Simulation summary

Q: What does HISS give for the (11-20) surface of Ba2AuN (space group R3m) (7.9 Å film)?
A: The E_vac − E_VBM is 2.95 eV.

Q: What does r²SCAN give for BaAgSi (space group Immm)?
A: The lattice parameter along the a axis is 4.537 Å, the lattice parameter b is 7.681 Å, the c lattice constant is 9.673 Å, the ρ is 5.384 g cm⁻³, the mean distance to the closest neighbouring atom is 2.783 Å and the minimum interatomic distance is 2.324 Å.

Task: estimate the r²SCAN+SOC result for the (110) surface of SnHgS2 (space group P-1) (9.2 Å film).
Answer: work function φ 4.85 eV

Q: What does PET-MAD-S 1.6 (machine-learned potential) give for Sc2Zn3Si (space group Fmmm)?
A: The enthalpy of formation is -0.53 eV/atom.

Q: What does r²SCAN give for a substitutional silicon impurity at the arsenic site (Si_{As}) in In2AsSb (space group P4/nmm) (substitution level 1/8) (remark: doubtful)?
A: The substitution energy E_sub is 0.97 eV.

Task: estimate the rev-vdW-DF2+U result for Mo3VS6Se2 (space group P3m1).
Answer: N(E) within ~0.4 eV of EF 0.112 states/eV per atom, electron spin polarization in an energy window around EF 5.23 % and maximum spin magnetic moment on a single atom 1.181 μB

Q: What does r²SCAN+SOC give for Ag2Al (space group P2/m)?
A: The N(E) within ~0.4 eV of EF is 0.250 states/eV per atom.

Task: estimate the MACE-MPA-0 (machine-learned potential) result for MnNi4 (space group C2/m).
Answer: volume 11.1 Å³ per atom

Q: What does HSE06 give for a substitutional zinc impurity at the silver site (Zn_{Ag}) (site 1 of 2) in BaAg2SnSe3Te (space group P1) (substitution level 1/8) (remark: doubtful: it includes the strain energy of another functional's geometry)?
A: The substitution energy E_sub is 0.52 eV.

Q: What does r²SCAN+SOC give for a substitutional gallium impurity at the indium site (Ga_{In}) (site 4 of 6) in In3PAs2 (space group Pm) (substitution level 1/12)?
A: The calculated widest DOS gap near the Fermi level EF is 0.275 eV and the calculated energy of the lowest unoccupied state relative to the highest occupied state is 0.275 eV.
Measurements on undoped In3PAs2 (alloy, F-43m) find a band gap of 0.7 eV (0 K, transmission edge and photoluminescence).

Task: estimate the PET-MAD-S 1.6 (machine-learned potential) result for a neutral Ag-on-Mg antisite in KMgAgSe2 (space group Cmme) (30-atom cell, from the pure elements).
Answer: formation energy 2.76 eV

Q: What does PBEsol give for the (100) surface of Ta2Nb4CN5 (space group C2/m) (d_slab = 11.3 Å)?
A: The N(E) within ~0.2 eV of EF is 0.310 states/eV per atom.

Q: What does r²SCAN give for the (010) surface of InAlBP3 (space group Imm2) (d_slab = 5.5 Å)?
A: The calculated bandgap energy is 0.00 eV.

Task: estimate the PBEsol result for Ta2FeB2 (space group P4/mbm).
Answer: lattice parameter along the a axis 5.812 Å and c lattice constant 3.258 Å
When it is measured, a = 5.862, c = 3.276 Å (powder X-ray diffraction refinement).

Task: estimate the MACE-MPA-0 (machine-learned potential) result for KHfBr2Cl (space group Cmcm) (remark: doubtful: the cell and its end members may not have kept one structure).
Answer: formation energy referenced to the P63/mmc phases of KHfCl3 and KHfBr3 -13.71 meV per atom

Task: estimate the HSE06 result for a neutral tellurium-site vacancy (V_{Te}) (site 3 of 3) in Mo2Re2S5Te3 (space group Pm) (pure-element reservoirs, 48-atom supercell) (remark: doubtful: it includes the strain energy of another functional's geometry).
Answer: formation energy 0.27 eV